Calculated properties

When AlI3O9 (space group P63) is calculated with SevenNet-0+D3(BJ) (machine-learned potential), the volume is 14.0 Å³ per atom.

When the magnesium telluride MgTe (space group P63mc) is calculated with PET-OMat-S (machine-learned potential), the formation energy is -0.88 eV per atom. In the lab, MgTe (phase not stated) shows a formation enthalpy of -50 kcal/mol, or -1.08 eV/atom (298 K).

We ran DFT (PBE) on a (001) slab of low cristobalite (SiO2) (5.2 Å thick) and found that its electron affinity is 4.33 eV. When SiO2 (amorphous) is measured, the electron affinity is 0.9 eV (300 K, approximate).

When Cd2SSe (space group P-4m2) is calculated with DFT (PBEsol), the bulk modulus is 57 GPa.

We ran DFT (PBEsol) on Al replacing In (Al_In) (site 4 of 4) in ordered InSb0.75As0.25 (space group P3m1) (sublattice concentration 1/16) and found that its density of states within about 0.4 eV of the Fermi level is 0.052 states/eV per atom.

We ran DFT (PBEsol) on P substituting for S in a sheet of Nb2CS2 (7.14% P) (remark: doubtful) and found that its work function is 5.65 eV.

We ran DFT (PBEsol) on cubic perovskite LaAlO3 and found that its volume is 10.8 Å³ per atom. In experiments on LaAlO3 (Pm-3m), the volume is 11.08 Å³/atom (diffraction).

We ran HSE06@PBE on a sheet of GaSe and found that its ionization potential is 6.29 eV.

When SnPtSSe3 (space group C2/m) is calculated with DFT-LDA, the volume is 21.2 Å³ per atom.

We ran DFT (PBEsol) on the zirconium nitride Zr2N (space group P42/mnm) and found that its formation energy is -1.41 eV per atom.

We ran PBE+D3(BJ) on a sheet of 3R-WS2 (space group R3m) (2 layers) and found that its cleavage energy is 0.58 J/m².

When the (010) surface of FeCoB2 (space group Amm2) (8.6 Å film) is calculated with DFT (PBE), the net magnetic moment is 0.40 μB per atom.

We ran DFT (PBE) on a (001) slab of titanium vanadium silicide TiVSi4 (space group P2/c) (6.1 Å thick) and found that its mean distance to the nearest neighbour is 2.451 Å, its distance between the film's outermost nuclei is 5.292 Å and its shortest distance between two atoms is 2.405 Å.

When a 2D sheet of WMoS2Se2 (space group Cm) (1-layer-thick film) is calculated with PBE+D3(BJ), the cleavage energy is 0.55 J/m².

When the TiNb2CN2 (110) surface (space group I4mm) (4.4 Å thick) is calculated with DFT (PBE), the mean distance to the nearest neighbour is 2.094 Å, the distance between the film's outermost nuclei is 2.530 Å and the shortest distance between two atoms is 2.008 Å.

We ran SCAN on the Ga2AlPAs2 (010) surface (space group Cm) (4.0 Å thick) and found that its electron affinity is 3.65 eV.

We ran DFT (PBEsol) on the S-phase MgCuAl2 (001) surface (10.6 Å thick) and found that its surface energy is 1.58 J/m².

We ran r2SCAN+D3(BJ) on a 2D sheet of Sn2Ge2Te5Se3 (remark: doubtful: it includes the strain energy of another functional's geometry) and found that its formation energy is 0.00 eV per atom.

We ran DFT (PBE) on a sheet of BiSb3Se2Te2S2 (remark: doubtful: it includes the strain energy of another functional's geometry) and found that its energy of mixing from BiSb3Se2Te4 and BiSb3Se2S4 as such sheets is -2.856 meV/atom.

We ran PET-OMat-S (machine-learned potential) on La replacing Y (La_Y) in yttrium ruthenium silicide YRu2Si2 (space group I4/mmm) (sublattice concentration 1/5) and found that its substitution energy is 0.21 eV.

When ScNbN2Br2 (space group Pmm2) is calculated with MACE-MPA-0+D3(BJ) (machine-learned potential), the volume is 19.7 Å³ per atom.

We ran PET-OMat-S+D3(BJ) (machine-learned potential) on In3Ga3Sb5P (space group P31m) and found that its shear modulus (Hill average) is 25.04 GPa, its Young's modulus (Hill average) is 63.88 GPa, its highest zone-centre vibration of the computed cell is 328.5 cm⁻¹ and its energy of mixing from InGaSb2 and InGaP2 in the P3m1 structure is -5.571 meV/atom.

We ran rev-vdW-DF2 on the lithium bismuth oxide LiBiO3 (space group R-3) and found that its calculated widest gap near the Fermi level is 1.368 eV and its calculated gap between filled and empty levels is 1.368 eV. As measured, LiBiO3 (Pccn) has an optical gap of 1.63 eV (diffuse reflectance).

When the ordered In0.5Al0.5N (100) surface (space group Pna21) (8.6 Å thick) is calculated with DFT (PBE), the mean distance to the nearest neighbour is 1.906 Å, the distance between the film's outermost nuclei is 6.865 Å and the shortest distance between two atoms is 1.774 Å.

We ran HSE06@PBE on the GeSi2N4 (010) surface (space group P21/m) (4.5 Å thick) and found that its ionization potential is 6.78 eV.

We ran DFT-LDA on the thortveitite-type In2Si2O7 (110) surface (5.2 Å thick) and found that its electron affinity is 5.63 eV.

When the (110) surface of Na3Bi (space group Fm-3m) (16.1 Å film) is calculated with DFT (r2SCAN), the ionization potential is 3.37 eV.

When the (110) surface of Cu2InAl3 (space group Fmm2) (4.3 Å film) is calculated with WC (remark: doubtful), the density of states within about 0.2 eV of the Fermi level is 0.557 states/eV per atom.

We ran RPBE on ScGa2AlO6 (space group R3) and found that its mean electron effective mass is 0.36 electron masses.

When N replacing O (N_O) (3-fold site) in Au2ZnSiO4 (space group P-3m1) (25% N substitution) is calculated with DFT-LDA (remark: doubtful), the density of states within about 0.4 eV of the Fermi level is 0.386 states/eV per atom.

When a neutral Ga vacancy defect (Vac_Ga) (site 2 of 3) in ordered Ga0.5Al0.5N (space group Cm) (calculated in a cell of 36 atoms) is calculated with DFT-LDA, the net spin moment of the cell is 2.998 μB and the largest spin moment on one atom is 0.225 μB.

We ran DFT (PBE) on the (001) surface of bcc Fe (space group Im-3m) (14.2 Å film) (remark: doubtful) and found that its density of states within about 0.2 eV of the Fermi level is 1.111 states/eV per atom.